Simulation summary

With optB86b-vdW, we obtain for arsenopyrite-type rhodium diantimonide a mean atomic volume of 22.2 A^3/atom. Experimentally, RhSb2 (P21/c) has a volume of 21.58 Å³/atom (diffraction).

With hybrid DFT (HSE06), we obtain for Zn2TiON2 (Cmc21) a calculated direct band gap of 3.98 eV.

With derived from AMSET without the carriers' screening of phonons (r2SCAN's bands fitted to HSE06's, with spin-orbit coupling), and from the phonons' Boltzmann equation (r2SCAN+rVV10), we obtain for MgIn2GeN4 (I-42m) a maximum p-type thermoelectric figure of merit at 300 K (calculated κ_L) of 0.0040.

Calculations on LaRh6Ge4 (P-6m2) with phonons alone in r2SCAN, at 300 K yield a conduction-electron mean free path at 300 K calculated with r2SCAN plus any correction for spin-orbit interaction of 9.3 nm and an intrinsic (phonon-limited) resistivity ρ at 300 K of 27.72 micro-ohm cm.